| Compound | Symmetry | Case | measured | Theory | Remark | Result |
|---|---|---|---|---|---|---|
| ordered W0.5Mo0.5S2 | No. 187 | at 6 GPa | - | PBE+D3(BJ) | - | volume change -7.701 % |
| ZrTi2VSi4 | Pmmm | - | - | LDA | - | volume per atom 14.2 Å3/atom |
| ordered Sn0.75Si0.25O2 | No. 3 | - | - | PBE | doubtful | orientationally averaged effective hole mass (harmonic average) 2.256 m₀ |
| ordered PbS0.2Te0.8 | No. 139 | - | - | GFN1-xTB (tight binding) | - | volume per atom 28.7 Å3/atom |
| SnSrTi2O6 | No. 225 | - | - | PBEsol | - | formation energy -2.79 eV per atom |
| HfZr2O6 | No. 71 | - | - | PBE | doubtful | orientationally averaged effective hole mass (harmonic average) 0.711 m₀ |
| SnGeSSe | Pmc21 | -1% biaxial strain in the (001) plane | - | optB88-vdW | - | orientationally averaged effective hole mass (harmonic average) 0.375 m₀; E_strained − E_unstrained 1.247 meV atom⁻¹; mean in-plane stress σ∥ (positive = tensile) -0.785 GPa |
| ordered Pt2Ge0.5Si0.5 | No. 12 | - | - | MACE-MPA-0 (machine-learned potential) | doubtful; without LO-TO splitting | highest optical phonon frequency at Γ 337 cm⁻¹ |
| In2GaAlO6 | Cm | - | - | r2SCAN | - | shortest bond length from In to its first coordination sphere 1.990 Å; longest In bond length in the first coordination shell 2.326 Å |
| AlSb | No. 194 | at 0.5 GPa | - | r2SCAN+SOC | doubtful: it includes the strain energy of another functional's geometry | enthalpy relative to the wurtzite phase 249.0 meV atom⁻¹ |
| GaAlP2 | P3m1 | - | - | LDA | - | electron effective mass m* 0.33 m₀ |
| SbGaSe2Te | Cm | -0.5% biaxial strain in the (100) plane | - | PBE+D3(BJ) | - | lattice constant a 19.00 Å; b-axis length 3.914 Å; lattice parameter c 6.879 Å; D_calc 6.234 g/cm³; mean NN distance 2.738 Å; shortest bond length from Se to its first coordination sphere 2.573 Å |
| SiO2 | I41/amd | -0.8% uniaxial strain along [100] | - | SevenNet-0+D3(BJ) (machine-learned potential) | - | lowest optical-branch frequency at the BZ center (negative for an imaginary mode) 305.2 cm⁻¹ |
| SrLaZnTaO6 | No. 216 | - | - | PBE | - | formation energy -2.74 eV per atom |
| Na2HfVO4 | No. 123 | - | - | PBEsol | - | calculated electronic band gap 0.00 eV |
| ZnTiPt2 | No. 225 | - | - | LDA | - | volume per atom 14.3 Å3/atom |
| Pd2Ni2SiGe3 | No. 6 | +3% biaxial strain in the (001) plane, other dimensions held | - | PBEsol | - | mean NN distance 2.399 Å; shortest bond length from Pd to its first coordination sphere 2.477 Å; longest Pd bond length in the first coordination shell 3.046 Å |
| BaCrO2 | No. 123 | - | - | PBE | - | D_calc 5.835 g/cm³; mean NN distance 2.202 Å; lattice constant a 4.002 Å; lattice parameter c 3.933 Å; ⟨dNN⟩ (Ba site, 8-fold coordination) 2.805 Å |
| h-BN | P63/mmc | +1.2% uniaxial strain along [1-100] | unstrained BN (P63/mmc): volume 9.04 Å³/atom (diffraction) | r2SCAN+rVV10 | - | volume per atom 8.9 Å3/atom |
| trigonal Se | P3221 | - | band gap 1.8 eV (0 K) | HSE06@PBE | - | calculated electronic band gap 1.00 eV |
| FeCoAgPb | No. 216 | at 6 GPa | - | PBE | doubtful | DOS near EF (about ±0.2 eV) 0.515 states/eV per atom; spin polarisation in the vicinity of the Fermi level -23.29 % |
| BiFePbO5 | C2/m | - | - | PBE+U | - | largest single-site spin moment (m_max) 4.170 μB |
| ordered W0.75Mo0.25O3 | No. 25 | +0.8% biaxial strain in the (001) plane | - | PBEsol | without LO-TO splitting | highest optical phonon frequency at Γ 997 cm⁻¹ |
| Hg2SbI | P-6m2 | at 0.5 GPa | - | WC | - | calculated electronic band gap 0.00 eV |